Calculated properties

formula & symmetry & system & method & remark & result & experiment \\
\hline
BaB5C2N2H3 & Cmc21 & - & HSE & - & computed smallest direct band-gap energy E_g,dir 2.31 eV; bandgap calculated with spin–orbit coupling (SOC) 2.26 eV; ρ 3.12 g/cm³; energy above the lowest-energy combination of other phases 54 meV/atom & - \\
orthorhombic ThZnSe3 & Cmcm & neutral Se vacancy defect, Se-rich & r²SCAN & - & defect formation energy 3.04 eV & - \\
MnFeCo2 & Fm-3m & - & r²SCAN & - & maximum local magnetic moment 3.15 μB; magnetisation μ_0M 2.31 T; absolute spin polarisation at the Fermi level 21 %; energy of the lowest non-ferromagnetic order relative to the ferromagnetic state 244 meV per magnetic atom & - \\
tetragonal Ir2RuGe7(112) & I4/mmm & - & r²SCAN & - & surface energy σ 1.13 J/m2 & - \\
tetragonal BeLi2O2 & I-42d & - & r²SCAN & - & formation energy per atom -2.39 eV/atom & - \\
trigonal Mo2NbNaS6(0001) & P-3 & against: TiO2 & r2SCAN+rVV10 & - & VBM depth below vacuum (semi-local functional) 5.64 eV; EA (semi-local DFT) 4.94 eV & - \\
Ba2SrAs4 & Fdd2 & (010) surface & r2SCAN+rVV10 & - & E_vac − E_VBM 3.23 eV & - \\
triclinic Cs6K6Ge8Ta6Si4O45 & P1 & - & r²SCAN & - & computed bandgap 3.63 eV & - \\
monoclinic HgCu23As7PoS32 & Cm & - & r2SCANh & - & magnetic moment per atom 0.00 μB/atom & - \\
trigonal CdSb2O6 & P-31m & - & r2SCAN+rVV10 & - & ρ 6.57 g/cm³; energy above the lowest-energy combination of other phases 5 meV/atom; cohesive energy per atom 4.27 eV/atom & - \\
triclinic W3V2O14 & P1 & - & DD-r2SCANH with spin-orbit coupling & - & computed bandgap 3.24 eV & - \\
trigonal Eu6ClF13 & P3 & He interstitial & r²SCAN & - & interstitial helium binding energy -0.05 eV; volume change on inserting one He atom 2.2 Å^3; change in the cell's net magnetic moment due to a single helium interstitial 0.00 μB & - \\
monoclinic Zn7CdCu16Si7PoTe32 & Cm & - & HSEsol & - & formation energy per atom -0.26 eV/atom & - \\
monoclinic Ti12O25 & Cm & gap: HSE06, wavelength: 589, thickness: 500 & r2SCAN with independent particles and HSE06's gap & - & polarization-dependent absorption edge shift 0.49 eV; absorption coefficient at 589 nm 0.00 per μm; maximum theoretical power conversion efficiency (PCE) of a solar absorber layer 500 nm thick 0.0 %; ε_∞ (IPA) 4.94; Abbe no. 21.9 & - \\
orthorhombic InTiB & Cmmm & - & r²SCAN & - & formation energy per atom -0.59 eV/atom & - \\
triclinic ordered Hf0.25Zr0.75SnO3 & P1 & - & r²SCAN & - & ρ 6.52 g/cm³; energy above the lowest-energy combination of other phases 40 meV/atom; cohesive energy per atom 6.30 eV/atom & - \\
tetragonal Ta2Sc7N7 & P4/nmm & dilute O impurity & r²SCAN & - & heat of solution of oxygen on the nitrogen sublattice -7.37 eV; solution energy of O on the N site at saturation -0.36 eV; volume change per O atom substituting for N -2.0 Å^3 & - \\
siliceous ferrierite (silica) & Immm & - & r²SCAN & - & ρ 1.77 g/cm³; energy above the lowest-energy combination of other phases 19 meV/atom; cohesive energy per atom 6.45 eV/atom & SiO2 (amorphous, fused quartz glass): density = 2.2 g/cm³ (293 K); SiO2 (phase not stated): cohesive energy = 445.8 kcal/mol, or 6.444 eV per atom (atomization enthalpy of polymeric solid) \\
rhombohedral NbNaTeO6 & R3 & O vacancy defect & the study of a defect in HSE06 (with r2SCAN's lattice and size correction) & - & E_C − E_D (HSE06) 1.80 eV; HSE06 energy separation between the deepest anion vacancy level and the nearer band edge 1.80 eV & - \\
orthorhombic CuTiSi(210) & Pnma & - & RPBE & - & ΔE_H (RPBE) -0.36 eV & - \\
rhombohedral MoTa2Te2S4 & R-3m & - & r2SCAN+rVV10 & the magnetic order is undecided & maximum local magnetic moment 0.29 μB; magnetisation μ_0M 0.08 T; absolute spin polarisation at the Fermi level 44 %; energy of the lowest non-ferromagnetic order relative to the ferromagnetic state 0.0 meV per magnetic atom & - \\
sarcopside Fe3(PO4)2 & P21/c & - & r2SCAN+U & - & computed smallest direct band-gap energy E_g,dir 3.25 eV & - \\
αII-vanadyl phosphate & - & - & HSE & - & computed smallest direct band-gap energy E_g,dir 3.70 eV & - \\
LaCuOSe & P4/nmm & - & HSE & - & computed smallest direct band-gap energy E_g,dir 2.70 eV; ρ 6.77 g/cm³ & band gap = 2.8 eV (powder, diffuse reflectance absorption edge) \\
monoclinic Sn2In3Cu3Pt2Zr5 & C2 & - & r2SCAN+rVV10 & - & B_0 124 GPa & - \\
tetragonal Ga2Mo3 & P4/mbm & - & r²SCAN & - & ρ 9.37 g/cm³; energy above the lowest-energy combination of other phases 223 meV/atom; cohesive energy per atom 4.47 eV/atom; DOS(E_F) 0.66 per eV per atom & - \\
orthorhombic lanthanum niobate (LaNbO4) & Pnma & (001) slab & r2SCAN+rVV10 & - & E_vac − E_VBM 6.86 eV & - \\
trigonal Au3Pd8IrSb12 & P-31m & - & r²SCAN & - & B_0 112 GPa & - \\
LiCaMgInTe4 & I-4 & - & r2SCAN+rVV10 & - & shear elastic modulus 7 GPa; Young's modulus (Y) 20 GPa & - \\
monoclinic GaYCaGeO6(121) & Pm & - & r2SCAN+rVV10 & - & surface energy σ 1.61 J/m2 & - \\
orthorhombic ScAgBaTe3 & Cmcm & neutral Ag vacancy defect & r2SCAN+rVV10 & - & change in total supercell magnetisation on introducing a vacancy 0.00 μB & - \\
tetragonal NaMg5Cr4Si5O24As & I-4c2 & - & r2SCAN+U & - & shear elastic modulus 68 GPa; Young's modulus (Y) 176 GPa & - \\